SCAN gives monoclinic Hg3Se2Br2 (C2/m) a lattice parameter a of 17.978 Å, a unit cell dimension b of 9.473 Å, a cell parameter along the c axis of 9.816 Å and a lattice parameter β of 90.53 deg. Experimentally, Hg3Se2Br2 (C2/m) has a = 17.529, b = 9.408, c = 9.775 Å (on the paper's own axes).
revPBE predicts that orthorhombic magnesium niobate (Pbcn) (remark: of the electrons alone, at long wavelengths) has a RI of 2.19 and an optical birefringence of 0.218.
DFT (r2SCAN) gives tetragonal CeC2 (I4/mmm) a cohesive energy (Ec) of 6.72 eV/atom.
LAK, Reuss's bound, as under hydrostatic pressure gives hexagonal close-packed zinc a B0 of 73 GPa. As measured, it has a bulk modulus of 59.8 GPa (hcp).
vdW-DF2 gives tetragonal thorium oxytelluride (P4/nmm) (remark: it relaxed far from the starting structure) a lattice parameter a of 4.131 Å and a cell parameter along the c axis of 9.359 Å. When ThOTe (P4/nmm) is measured, a = 4.117, c = 7.529 Å (100 K, diffraction).
BLYP gives NaFeO2 (Pna21) a formation energy per atom of -1.70 eV/atom. In experiments on it, the formation enthalpy is -698.3 kJ/mol, or -1.809 eV/atom (orthorhombic, 298 K).
HSE06+D3 gives orthorhombic yttrium orthoaluminate a static k value of 15.5. As measured, it has a static permittivity of 16 (298 K).
hybrid DFT (HSE06) gives monoclinic Ga4SnSe7 (Pc) a formation energy per atom of -0.68 eV/atom.
r2SCAN+U, at 300 K with vibrations gives rutile NiF2 (P42/mnm) an average volume per atom of 11.3 A^3/atom. Experimentally, it has a volume of 11.12 Å³/atom (diffraction).
hybrid DFT (HSE06) predicts that monoclinic Li2MoO3(TeO3) (P2_1/c) has a computed Eg (direct) of 4.36 eV.
AM05 gives cubic Cr3Ir (Pm-3n) an average volume per atom of 12.0 A^3/atom. Measurements on it find a volume of 12.71 Å³/atom (diffraction).
revPBE+D3 gives antifluorite Li2S (Fm-3m) a formation energy per atom of -1.49 eV/atom. As measured, Li2S (Fm-3m) has a formation enthalpy of -446 kJ/mol (298 K).
PBE+D3 gives zinc-blende boron phosphide (F-43m) (remark: of the electrons alone, at long wavelengths) a RI of 3.02 and an optical birefringence of 0.000. Measurements on it find a refractive index of 3.26 (at 514.5 nm, 298 K, Brewster angle).
AM05 gives orthorhombic LuNiSi3 (Cmmm) a lattice parameter a of 3.855 Å, a unit cell dimension b of 20.705 Å and a cell parameter along the c axis of 3.837 Å.
DFT (r2SCAN) predicts that CsCl-type TiCo has a lattice parameter a of 2.988 Å. Measurements on it find a = 2.988 Å (cubic).
r2SCAN0 gives cubic rubidium hexabromotellurate (geometry from r2SCAN plus rVV10 nonlocal correlation) a computed energy band gap of 3.16 eV. Experiment gives it an optical gap of 2.07 eV (powder, UV-visible absorption edge).
r2SCAN+D4 gives AgVO2(IO3)2 (Pccn) an average volume per atom of 13.6 A^3/atom.
G₀W₀@r2SCAN predicts that monoclinic Nb3Se5Cl7 (P2_1/m) (geometry from r2SCAN plus rVV10 nonlocal correlation) has a computed energy band gap of 2.27 eV. Experimentally, Nb3Se5Cl7 (P21/m) has a band gap of 1.49 eV (monoclinic, 300 K).
DFT (r2SCAN) gives monoclinic cobalt phosphorus trisulfide (C2/m) a computed Eg (direct) of 0.93 eV.
revPBE+D3 predicts that rutile MnF2 (P42/mnm) (remark: D3 may have made this false) has a polycrystalline shear modulus G of 25.2 GPa, an effective isotropic Young modulus Y of 68.8 GPa, a Poisson's ratio of a randomly oriented polycrystal of 0.364, a C11 of 94.2 GPa, a C12 of 79.7 GPa and a C13 of 68.8 GPa. In the lab, it shows a shear modulus of 30.8 GPa (rutile, 298 K, Hill average from single-crystal elastic constants, ultrasonic pulse), a Poisson's ratio of 0.343 (rutile, 298 K, Hill average from single-crystal elastic constants, resonance), a C11 of 105 GPa (single crystal, 200 K, ultrasonic velocity), a C12 of 81.6 GPa (rutile, single crystal, ultrasonic light diffraction) and a C13 of 72.6 GPa (single crystal, 200 K, ultrasonic velocity).
optB88-vdW gives LuRh2 Laves phase an average volume per atom of 17.3 A^3/atom. As measured, it has a volume of 16.99 Å³/atom (diffraction).
PBEsol, harmonic, on the crystal relaxed again in that gives monoclinic GaTe (C2/m) (remark: without LO-TO splitting) a highest Γ-point phonon frequency of 278 cm^-1. Measurements on GaTe (C2/m) find a highest zone-centre phonon of 283.8 cm⁻¹ (monoclinic, angle-resolved polarized Raman).
PBE+D3 predicts that monoclinic BaNd2Ti3O10 (P2_1/m) has an average volume per atom of 13.1 A^3/atom. As measured, BaNd2Ti3O10 (P21/m) has a volume of 12.99 Å³/atom (diffraction).
PBE+D3 gives L12 Mn3Ir (Pm-3m) an average volume per atom of 12.1 A^3/atom.